Calculated properties

According to OFR2, AlB2-type MnB₂ (+3.38% shear, axes [0001] and [112̄0]) has a net moment of 0.00 μB/atom. Experiment gives unstrained MnB2 (AlB2 type, P6/mmm) a saturation moment per atom of 0.0833 μB (bulk magnetic measurements).
At the MACE-MPA-0 (machine-learned potential) level, Y₂ZnIn (P4/mmm, tetragonal) (+2.4% [001] uniaxial strain) shows a lowest optical phonon at the zone centre (negative if imaginary) of 87.99 cm⁻¹.
According to hybrid DFT (HSE06), Lu₄Ir₂AgAuC₂ (I4/mmm, tetragonal) has a density of states within about 0.2 eV of the Fermi level of 0.210 states/eV per atom.
According to hybrid DFT (HSE06), Ag2GeS3 (Cc) (-0.5% biaxial strain in the (010) plane) has a volume of 22.4 Å³/atom. When unstrained Ag2GeS3 (Cmc21) is measured, the volume is 22.06 Å³/atom (diffraction).
According to hybrid DFT (HSE06), Ga₂AlAsSb₂ (I4̄m2, tetragonal) (-3% [110] uniaxial strain) has a computed band gap of 0.00 eV.
At the r2SCAN+D3(BJ) level, ordered SrTe₀.₂₅Se₀.₇₅ (Pmmm, orthorhombic) (remark: without LO-TO splitting) shows a top optical phonon of 171 cm-1.
At the SCAN+rVV10 level, orthorhombic CrB shows an energy of formation of -0.37 eV/atom. When it is measured, the formation enthalpy is -75.3 kJ/mol (298.15 K).
According to DFT (LDA), TaRuC (P-62m) (on the lattice of ZrRuC) has a density of states within about 0.2 eV of the Fermi level of 0.595 states/eV per atom.
At the DFT-PBEsol level, NbNi2 (Immm) shows a computed band gap of 0.00 eV.
According to hybrid DFT (HSE06), PbRuTeO₆ (P312, trigonal) ((0001)-plane biaxial strain: +2%) has a largest spin moment on one atom of 1.338 μB, an energy relative to the unstrained cell of 10.51 meV/atom and a mean in-plane stress, positive in tension of 5.833 GPa.
At the DFT (LDA) level, Sc₂YGaN₄ (R3m, rhombohedral) shows a volume of 11.3 Å³/atom.
According to HSE06+D3(BJ), HfZrSnS6 (R3) has a computed band gap of 1.13 eV.
According to PET-OMAD-S (machine-learned potential), BeCd₃S₂Se₂ (R3m, rhombohedral) has an energy of formation of -0.61 eV/atom.
At the mBEEF level, MnNb (Pm3̄m, cubic) shows a computed band gap of 0.00 eV.
At the DFT-PBEsol level, In3Al2P5 (I-4m2) (-2% biaxial strain in the (001) plane) (remark: doubtful) shows a mean electronic relative permittivity of 9.786 and a long-wavelength refractive index (mean over directions) of 3.128.
At the mBEEF level, Zr₄V₂CN₅ (P3m1, trigonal) (remark: doubtful: it includes the strain energy of another functional's geometry) shows an energy of formation of -1.24 eV/atom.
At the DFT (r2SCAN) level, Mg₂LaGdSc₄Pt₄ (C2/m, monoclinic) shows a net moment of 0.64 μB/atom.
According to BEEF-vdW, Eu₂Ag₂Al (Immm, orthorhombic) has an energy of formation of -0.31 eV/atom.
At the PET-OMat-S (machine-learned potential) level, ordered Al₀.₇₅In₀.₂₅Te (I4̄2m, tetragonal) shows an energy of formation of -0.11 eV/atom.
At the DFT (r2SCAN) level, otavite (CdCO₃) (at p = 6 GPa) shows a shear modulus (Hill average) of 38.89 GPa, a Young's modulus (Hill average) of 106.4 GPa, an elastic constant C11 of 239.1 GPa, an elastic constant C12 of 135.1 GPa and an elastic constant C13 of 111.2 GPa.
At the DFT (LDA) level, W2AlRh (Pmm2) shows a density of states within about 0.2 eV of the Fermi level of 0.537 states/eV per atom and a mean Fermi velocity of 4.090 10⁵ m/s.
According to DFT-PBEsol, Pt₅Al (Cmmm, orthorhombic) has an elastic Debye temperature of 292.8 K.
At the DFT (LDA) level, BaCO₃ (R32, rhombohedral) (lattice fixed to that of SrCO₃) shows a computed band gap of 4.67 eV.
According to PET-OMat-S (machine-learned potential), Ba₂Sr₂Ti₂Te₇Se (P1, triclinic) has an elastic Debye temperature of 142.5 K.
At the HSEsol level, GeTe (Cmc21) (on the lattice of SiTe) shows a computed band gap of 0.00 eV. Experimentally, unstrained GeTe (R3m) has an optical gap of 0.8 eV (crystalline, approximate absorption edge, probably Burstein-shifted above the true gap).
At the DFT (r2SCAN) level, PtSn₂ (Pnnm, orthorhombic) shows a volume of 23.3 Å³/atom. When PtSn2 (Fm-3m) is measured, the volume is 22.25 Å³/atom (diffraction).
At the EAM (force field) level, PtAl₆ (C2/m, monoclinic) shows a lowest optical phonon at the zone centre (negative if imaginary) of 84.64 cm⁻¹.
At the DFT (r2SCAN) level, ScGaAl2N4 (Pmm2) (+4.5% biaxial strain in the (001) plane) shows a computed band gap of 2.99 eV.
At the AM05 level, Co₂NiAl₂ (R3m, rhombohedral) shows a net moment of 0.40 μB/atom.
According to DFT-PBEsol, GaB₄As₃PSb (P1, triclinic) (-2.4% [100] uniaxial strain, lateral dimensions fixed) has an energy relative to the unstrained cell of 6.261 meV/atom and a uniaxial stress, positive in tension of -5.468 GPa.
At the DFT (r2SCAN) level, As₂SiO₅ (Cmc2₁, orthorhombic) shows a hole mass (harmonic mean over directions) of 3.929 m_e.
According to WC, PbCrF₆ (R3̄m, rhombohedral) has an energy of formation of -2.65 eV/atom.